Y2Ir2Sn (space group Immm); r2SCAN (remark: metallic, and in good metals electrons carry most of the heat); K/G: 2.88; speed of longitudinal sound waves: 4.22 km/s; transverse sound velocity: 2.06 km/s; v_m: 2.31 km/s; Debye temperature θ_D: 247 K; minimum lattice thermal conductivity: 0.60 W m⁻¹ K⁻¹
CuGaTiSe3 (space group Cmcm); r2SCAN; absorption cross section per particle volume (C_abs/V) for a small sphere immersed in water, 400 to 700 nm: 14 μm²/μm³; absorption cross section per particle volume (C_abs/V) for a small sphere immersed in water, 700 to 1350 nm: 3.9 μm²/μm³
YSc2RhIn3Ge2 (space group Amm2); r2SCAN; compression modulus: 95 GPa
Rb2NaPuCl6 (space group P2_1/c); r2SCAN+U; formation energy per atom: -2.33 eV atom⁻¹
IrVSe4 (space group Cm); r2SCAN+rVV10; ε″ (interband, 3 eV): 15; ε″ (interband, 5 eV): 7.9
Ra2Cu2ThSe5 (space group C2/m); r2SCAN+rVV10; energy above the ground-state hull: 0.0 meV/atom; cohesive energy of the solid: 4.78 eV atom⁻¹; mass density: 7.30 g cm⁻³; E_form (SOC): -1.632 eV atom⁻¹
Ta3GeB2 (space group P6_3/mmc); r2SCAN; mean imaginary part of the interband dielectric function from 800 to 2500 nm: 25
C13H8Br3CuN2O (space group Pc); r2SCAN+rVV10; second-order elastic constant C44: 7.8 GPa; second-order elastic constant C55: 5.5 GPa; second-order elastic constant C66: 9.9 GPa; second-order elastic constant C15: -0.5 GPa; second-order elastic constant C25: 1.5 GPa; second-order elastic constant C35: 6.0 GPa
ScTaRu2 (space group P4/mmm); r2SCAN; ε″ (interband, 3 eV): 23; ε″ (interband, 5 eV): 15
BaLaMg2 (space group Pmm2); r2SCAN; minimum La–Mg interatomic distance: 3.51 Å; minimum Ba–Mg interatomic distance: 3.59 Å
C13H12O6 (space group P21); r2SCAN+rVV10; volume: 8.8 A^3/atom
C16H11ClN2O4 (space group P-1); HSE06; calculated E_g (direct): 3.13 eV; calculated band gap including spin-orbit coupling: 3.09 eV
C8H17B10NO (space group P21); r2SCAN+rVV10 shifted to the HSE06 gap; index of refraction at 589 nm almost perpendicular to the ab-plane: 1.69; index of refraction along b at a wavelength of 589 nm: 1.78; refractive index for 589 nm light polarised at an angle of 5° to the a-axis: 1.80
RbSr2PuBr8 (space group P2/m); r2SCAN+rVV10; separation of the two highest valence bands in the VBM spin channel: 0.04 eV; separation of the valence-band edges of the two spin channels: 1.06 eV
Ba2Pd6SnSb (space group C2/m); r2SCAN; second-order elastic constant C46: -7.6 GPa
YScF6 (space group Fm-3m); r2SCAN; G: 35.7 GPa; modulus of elasticity in tension: 94.2 GPa; negative ratio of transverse to axial strain: 0.32; mass density: 2.79 g cm⁻³; bulk modulus B: 87.1 GPa; universal elastic anisotropy (A_U): 7.5
Zr2TaFe8Al (space group R3m); r2SCAN; ⟨V_Bader⟩(Zr): 13.5 Å³; ⟨V_Bader⟩(Ta): 16.5 Å³; ⟨V_Bader⟩(Fe): 13.9 Å³; ⟨V_Bader⟩(Al): 12.6 Å³
CdPtUO6 (space group P-31c); r2SCAN; magnitude of the O quadrupole coupling constant: 6.91 MHz; highest pure quadrupole resonance frequency of oxygen: 1.98 MHz
CaC2-III; r2SCAN; G: 15.3 GPa; modulus of elasticity in tension: 42.3 GPa; negative ratio of transverse to axial strain: 0.38; mass density: 2.20 g cm⁻³; bulk modulus B: 58.8 GPa; universal elastic anisotropy (A_U): 24 [experiment: density = 2.17 g/cm³ (III, X-ray density); CaC2 (CaC2-I, tetragonal, I4/mmm): bulk modulus = 62 GPa (powder, in situ high-pressure XRD)]
BaMg2Cl6 (space group P-31m); r2SCAN+rVV10 shifted to the HSE06 gap; absorption threshold for vertical transitions at α = 1 μm⁻¹: 7.03 eV; calculated onset–gap separation (E_onset − E_gap): 0.08 eV; absorption threshold for vertical transitions at α = 10 μm⁻¹: 7.41 eV; α_dir(589 nm): 0.00 per μm; ideal solar cell efficiency for a 0.5 μm thick absorber with direct absorption only: 0.0 %
KSO3Cl (space group P-3m1); r2SCAN; basal-plane hole effective mass: 9.9 m_e
C24H12B2N4O4 (space group P-1); r2SCAN+rVV10; volume: 10.5 A^3/atom [experiment: volume = 11.24 Å³/atom (173 K, diffraction)]
YRhGa (space group Pnma); r2SCAN; second-order elastic constant C11: 158 GPa; second-order elastic constant C12: 89.0 GPa; second-order elastic constant C13: 80.4 GPa; second-order elastic constant C22: 157 GPa; second-order elastic constant C23: 118 GPa; second-order elastic constant C33: 178 GPa
Ba3YPtRuO9 (space group C2/m); r2SCAN; absolute value of the spin moment μ_S at the Ru site (SOC included): 1.47 μ_B